Simulation summary

In experiments on unstrained Cl9In5 (R-3c), a = 12.343, c = 17.831 Å (diffraction). Within DFT-PBEsol, Cl$_9$In$_5$ (R-3c) ((0001)-plane biaxial strain: +2.4%) is found to have a unit-cell parameter a of 12.53 Å, a lattice constant c of 17.26 Å, a theoretical density of 3.792 g/cm^3, a nearest-neighbor distance averaged over all atoms of 2.647 Å, a shortest Cl–neighbor distance in the first coordination shell of 2.432 Å and a d$_{max}$ from Cl to its first coordination shell of 2.662 Å. Bi$_2$GeIn$_2$Se$_7$ (P-3m1) was studied in DFT (LDA), where its volume per atom equals 25.0 Å^3/atom.